First-principles data

When magnesite (MgCO3) (R-3c) (-0.5% biaxial strain in the (0001) plane) is calculated with TPSS, the hole mass (harmonic mean over directions) is 3.108 m_e, the energy relative to the unstrained cell is 0.516 meV/atom and the mean in-plane stress, positive in tension is -1.411 GPa.

In the lab, SiC (3C, F-43m) at ambient pressure shows a hole mass of 0.45 m_e. We ran GFN1-xTB (tight binding) on 3C-SiC (F-43m) (at 5 GPa) and found that its hole mass (harmonic mean over directions) is 0.728 m_e.

When delafossite YCuO2 (R-3m) is calculated with GGA-PBE (remark: doubtful), the hole mass (harmonic mean over directions) is 1.725 m_e.

We ran GGA-PBEsol on antifluorite Rb2S (Fm-3m) (+1.6% biaxial strain in the (001) plane) (remark: doubtful) and found that its hole mass (harmonic mean over directions) is 2.443 m_e.

Experiment gives unstrained InP (F-43m) a hole mass of 0.64 m_e. We ran GGA-PBE on ZB InP (-1.2% uniaxial strain along [110]) and found that its hole mass (harmonic mean over directions) is 0.094 m_e, its energy relative to the unstrained cell is 1.040 meV/atom and its uniaxial stress, positive in tension is -1.028 GPa.

We ran GGA-PBEsol on A-La2O3 (-3.6% uniaxial strain along [0001], other dimensions held) (remark: doubtful) and found that its hole mass (harmonic mean over directions) is 1.674 m_e.

When LaYCu2O4 (P2/m) is calculated with r²SCAN (remark: doubtful), the hole mass (harmonic mean over directions) is 1.957 m_e.

We ran PBE+D3(BJ) on cubic AlAs (+1% uniaxial strain along [001]) and found that its hole mass (harmonic mean over directions) is 0.237 m_e, its energy relative to the unstrained cell is 0.535 meV/atom and its uniaxial stress, positive in tension is 0.759 GPa.

When wurtzite GeC (P63mc) (at 3 GPa) is calculated with GFN1-xTB (tight binding), the hole mass (harmonic mean over directions) is 0.596 m_e.

When zinc blende BN (+2% biaxial strain in the (001) plane, other dimensions held) is calculated with RPBE, the hole mass (harmonic mean over directions) is 0.522 m_e, the energy relative to the unstrained cell is 13.84 meV/atom and the mean in-plane stress, positive in tension is 17.47 GPa.

When La2O2Se (P-3m1) (+1.5% uniaxial strain along [0001]) is calculated with GGA-PBEsol, the hole mass (harmonic mean over directions) is 0.901 m_e, the energy relative to the unstrained cell is 1.725 meV/atom and the uniaxial stress, positive in tension is 1.912 GPa.

We ran GGA-PBE on In2AlP2Sb (I-4m2) and found that its hole mass (harmonic mean over directions) is 0.120 m_e.

In the lab, NaI (Fm-3m) shows a shear modulus of 8.56 GPa (rock salt, single crystal, 298 K, Hill average of single-crystal constants, ultrasonic pulse), a Young's modulus of 22 GPa, a C11 of 30.07 GPa (cubic, single crystal, 300 K), a C12 of 9.15 GPa (NaCl type, single crystal, 298 K, adiabatic) and a C44 of 7.4 GPa (295 K). We ran GGA-PBEsol on rock salt NaI and found that its hole mass (harmonic mean over directions) is 0.735 m_e, its shear modulus (Hill average) is 9.12 GPa, its Young's modulus (Hill average) is 23.24 GPa, its elastic constant C11 is 36.07 GPa, its elastic constant C12 is 7.60 GPa and its elastic constant C44 is 6.72 GPa.

When TiO2 (anatase, I41/amd) at ambient pressure is measured, the hole mass is 0.8 m_e (298 K). When TiO2 (rutile, P42/mnm) at ambient pressure is measured, the shear modulus is 111.5 GPa (polycrystal, 298 K). When TiO2 (tetragonal) at ambient pressure is measured, the Young's modulus is 287 GPa (polycrystal, 293 K). We ran GGA-PBEsol on anatase TiO2 (I41/amd) (at 5 GPa) and found that its hole mass (harmonic mean over directions) is 1.374 m_e, its shear modulus (Hill average) is 58.94 GPa, its Young's modulus (Hill average) is 161.3 GPa, its elastic constant C11 is 406.2 GPa and its elastic constant C12 is 166.4 GPa.

When Rb4I3F (Pm-3m) is calculated with GGA-PBEsol (remark: doubtful), the hole mass (harmonic mean over directions) is 7.086 m_e.

We ran mBJ on ScAlN2 (P4/mmm) (+2.4% uniaxial strain along [110]) and found that its hole mass (harmonic mean over directions) is 0.393 m_e.

We ran GGA-PBEsol on MgGeO2 (R-3m) and found that its hole mass (harmonic mean over directions) is 0.496 m_e, its shear modulus (Hill average) is 63.19 GPa, its Young's modulus (Hill average) is 164.3 GPa, its elastic constant C11 is 213.2 GPa and its elastic constant C12 is 78.25 GPa.

We ran LDA on MgZnSe2 (P3m1) (+2% biaxial strain in the (0001) plane, other dimensions held) and found that its hole mass (harmonic mean over directions) is 0.351 m_e.

We ran PW91 on MgZnSSe (Pmm2) (+1.6% biaxial strain in the (010) plane) and found that its hole mass (harmonic mean over directions) is 0.401 m_e, its energy relative to the unstrained cell is 3.496 meV/atom and its mean in-plane stress, positive in tension is 1.461 GPa.

We ran PW91 on SiS2 (P3221) (remark: doubtful) and found that its hole mass (harmonic mean over directions) is 2.926 m_e.

When α-cristobalite SiO2 is calculated with GGA-PBE, the hole mass (harmonic mean over directions) is 1.838 m_e.

When spinel MgRh2O4 (Fd-3m) is calculated with GLLB-SC, the hole mass (harmonic mean over directions) is 2.827 m_e.

As measured, ZnSe (F-43m) has a hole mass of 0.6 m_e (zincblende). When sphalerite ZnSe is calculated with GGA-PBE, the hole mass (harmonic mean over directions) is 0.234 m_e.

When unstrained ZnO (wurtzite, P63mc) is measured, the hole mass is 0.59 m_e (single value). We ran r²SCAN on ZnO (F-43m) (+1% biaxial strain in the (001) plane) and found that its hole mass (harmonic mean over directions) is 0.490 m_e, its energy relative to the unstrained cell is 0.775 meV/atom and its mean in-plane stress, positive in tension is 1.011 GPa.

When TiSiC2 (P3m1) (-2% uniaxial strain along [0001]) is calculated with LDA, the hole mass (harmonic mean over directions) is 0.295 m_e, the energy relative to the unstrained cell is 1.454 meV/atom and the uniaxial stress, positive in tension is -1.888 GPa.

Measurements on CdTe (F-43m) find a hole mass of 0.72 mₑ (of the heavy hole). When zinc-blende CdTe (F-43m) is calculated with LDA, the hole mass (harmonic mean over directions) is 0.124 m_e.

When Si (phase not stated) at ambient pressure is measured, the hole mass is 0.16 m_e (lowest hole mass). We ran revPBE on hexagonal diamond Si (P63/mmc) (at 4 GPa) and found that its hole mass (harmonic mean over directions) is 0.269 m_e.

We ran GGA-PBE on CaCS3 (R-3c) and found that its hole mass (harmonic mean over directions) is 1.242 m_e.

Measurements on unstrained CdSe (P63mc) find a hole mass of 0.6 m_e (density-of-states). We ran PBE+D3(BJ) on wurtzite CdSe (P63mc) (-1% biaxial strain in the (0001) plane) and found that its hole mass (harmonic mean over directions) is 0.178 m_e, its energy relative to the unstrained cell is 1.404 meV/atom and its mean in-plane stress, positive in tension is -0.801 GPa.

When GaAlN2 (P4/nmm) is calculated with GGA-PBEsol, the hole mass (harmonic mean over directions) is 0.689 m_e.

When CaZn2N2 (P-3m1) is calculated with revTPSS, the hole mass (harmonic mean over directions) is 0.236 m_e.

Experiment gives GaP (F-43m) a hole mass of 0.5 m_e (zincblende, 300 K). We ran LDA on zinc blende GaP (F-43m) and found that its hole mass (harmonic mean over directions) is 0.207 m_e.